[PBEsol] NaSrAs (F-43m), (110) surface, 12.6 Å film: electron affinity = 2.79 eV
[PBEsol] Ca-La-Cu-Ga compound Ca2LaCu4Ga2 (#12): lowest optical phonon at the zone centre (negative if imaginary) = 62.55 cm⁻¹
[mTASK] wurtzite InN (#186), Y on the In site, substituted fraction x = 1/24: calculated widest gap near the Fermi level = 0.694 eV, calculated gap between filled and empty levels = 0.694 eV; vs measured: undoped InN (P63mc): band gap = 0.7 eV (photoluminescence)
[HSE06] Ag2HgSe2 (P-1): calculated widest gap near the Fermi level = 1.478 eV, calculated gap between filled and empty levels = 1.478 eV
[r2SCAN] Sc5RhAg4 (P4/mmm): lattice constant a = 3.335 Å, lattice constant c = 17.27 Å
[LDA] Sc2CdSe4 (I41/amd), Ca substituting for Sc, 1 in 8 (remark: doubtful: it includes the strain energy of another functional's geometry): substitution energy = 1.20 eV
[GAM] Ga3AlSeTe5 (Cm), (010) surface, 8.3 Å film (remark: doubtful: it includes the strain energy of another functional's geometry): surface energy = 0.19 J/m2
[PET-OMat-S (machine-learned potential)] Mo-Ni compound Mo4Ni3 (#65), Fe on the Mo site (15-fold site), substituted fraction x = 1/16: substitution energy = 0.46 eV